{"formula": "InPbSeI", "sg": "Pmn2_1, orthorhombic", "xc": "HSE06 hybrid DFT", "computed band gap Eg [eV]": 1.48}
{"formula": "Au2AgGe2Si3P6", "sg": "I-42m, tetragonal", "xc": "r2SCAN meta-GGA", "computed band gap Eg [eV]": 0.58}
{"formula": "HgCdTe2", "sg": "I-42d", "case": "start: r²SCAN", "xc": "GW (G₀W₀@r2SCAN)", "computed band gap Eg [eV]": 0.65}
{"formula": "AlCuGeSiAs4", "sg": "I-4, tetragonal", "xc": "r2SCAN meta-GGA", "computed band gap Eg [eV]": 0.53}
{"formula": "BTe", "sg": "P63/mmc", "xc": "HSE06+D3", "computed band gap Eg [eV]": 1.90}
{"formula": "GaCsSb3As", "sg": "Pnma, orthorhombic", "xc": "HSE06 hybrid DFT", "computed band gap Eg [eV]": 1.01}
{"formula": "LaZn2PN4", "sg": "I-42m", "xc": "HSE06 hybrid DFT", "computed band gap Eg [eV]": 3.21}
{"formula": "HfGeTe", "sg": "P4/nmm, tetragonal", "xc": "r2SCAN meta-GGA", "computed band gap Eg [eV]": 0.00}
{"formula": "MgF2", "sg": "Pa-3", "xc": "DD-r2SCANH", "computed band gap Eg [eV]": 13.43, "lab value": "MgF2 (P42/mnm): band gap 12.0 eV"}
{"formula": "Dy2MgTiO6 (dysprosium magnesium titanium oxide)", "sg": "Pm, monoclinic", "xc": "HSE06 hybrid DFT", "remark": "4f levels left out", "computed band gap Eg [eV]": 4.88}
{"formula": "CrNbO4", "sg": "P2/c", "xc": "r2SCAN meta-GGA", "computed band gap Eg [eV]": 1.83, "lab value": "CrNbO4 (alloy, P42/mnm): band gap 2.39 eV (UV-vis diffuse reflectance)"}
{"formula": "CeHfO4 (cerium hafnium oxide)", "sg": "P2/c, monoclinic", "xc": "HSE06 hybrid DFT", "computed band gap Eg [eV]": 3.51}
{"formula": "CaZnO2 (calcium zinc oxide)", "sg": "R-3m, rhombohedral", "xc": "HSE06 hybrid DFT", "computed band gap Eg [eV]": 4.47}
{"formula": "MgP4 (magnesium phosphide)", "sg": "P4_12_12, tetragonal", "xc": "an optimally tuned hybrid", "computed band gap Eg [eV]": 2.14}
{"formula": "Y2Gd2O4TeF2", "sg": "R-3m, rhombohedral", "xc": "HSE06 hybrid DFT", "computed band gap Eg [eV]": 1.72}
{"formula": "Sr2RuC18H18Br6", "sg": "P-1", "xc": "HSE06 hybrid DFT", "computed band gap Eg [eV]": 2.46}